r²SCAN predicts that Cr₃Ir (Pm3̄m) has a volume of 12.2 Å³/atom. Measurements on Cr3Ir (Pm-3n) find a volume of 12.71 Å³/atom (diffraction).
r²SCAN gives ilmenite lithium metaniobate a volume of 11.1 Å³/atom. Measurements on it find a volume of 11.26 Å³/atom (diffraction).
PBEsol gives Au₅Zn₄Ge (P4/mmm) a volume of 15.8 Å³/atom.
SevenNet-l3i5 (machine-learned potential) gives LiBi2NbSe6 (C2/m) a volume of 29.8 Å³/atom.
PBEsol predicts that Ca₃Mg₂Au₂P₄ (P3̄m1) has a volume of 20.7 Å³/atom.
HSE06 predicts that AuVO₃ (R3̄) has a volume of 12.3 Å³/atom.
PBEsol predicts that Pb2SnMg2Se5 (I4mm) has a volume of 25.3 Å³/atom.
PBEsol predicts that Co₆NiSn₂Si₂ (P3m1) has a volume of 12.4 Å³/atom.
SevenNet-l3i5 (machine-learned potential) predicts that K2Ti4O9 (C2/m) (+2.4% uniaxial strain along [010]) has a volume of 13.9 Å³/atom.
r²SCAN gives ordered Mg₀.₅Hg₀.₅Se (P4̄m2) a volume of 27.9 Å³/atom.
MACE-MPA-0 (machine-learned potential) predicts that lanthanum iron oxide (Imma) has a volume of 12.6 Å³/atom. Experimentally, LaFeO3 (Pnma) has a volume of 12.10 Å³/atom (50 K, diffraction).
PBEsol predicts that Ir₃Fe₃Cu₂ (Cmmm) has a volume of 12.4 Å³/atom.
PET-OMat-S (machine-learned potential) gives Li2CaAsP (Cm) a volume of 18.2 Å³/atom.
r²SCAN gives W3VMn8 (P3m1) (+2.4% biaxial strain in the (0001) plane) a volume of 12.3 Å³/atom.
PBEsol predicts that dhcp Al (P63/mmc) has a volume of 16.2 Å³/atom. In the lab, Al (Fm-3m) shows a volume of 16.60 Å³/atom (diffraction).
r²SCAN gives InGa₅P₂As₄ (Pm) (under biaxial strain of +1.2% in the (001) plane) a volume of 23.2 Å³/atom.
PBEsol gives Ti₃NbC₂N₂ (R3̄m) (P = 9 GPa) a volume of 9.6 Å³/atom.
MACE-MPA-0 (machine-learned potential) gives PtIn₂GeO₆ (R3) (uniaxially strained by +3.6% along [0001]) a volume of 12.4 Å³/atom.
SevenNet-l3i5 (machine-learned potential) gives Al2GeO (I-42d) a volume of 14.0 Å³/atom.
MS-B86bl gives NaCdF₃ (Pm3̄m) a volume of 17.6 Å³/atom.
LAK gives hexagonal vanadium diboride a volume of 7.9 Å³/atom. Experiment gives VB2 (P6/mmm) a volume of 7.93 Å³/atom (295 K, diffraction).
PBEsol predicts that Fe4Pt3Mn (C2/m) has a volume of 13.1 Å³/atom.
GAM predicts that Ca₈Co (Fm3̄m) (uniaxially strained by -1.5% along [110]) has a volume of 37.4 Å³/atom.
PBEsol predicts that YPd₂Mg₃ (P6/mmm) has a volume of 19.6 Å³/atom.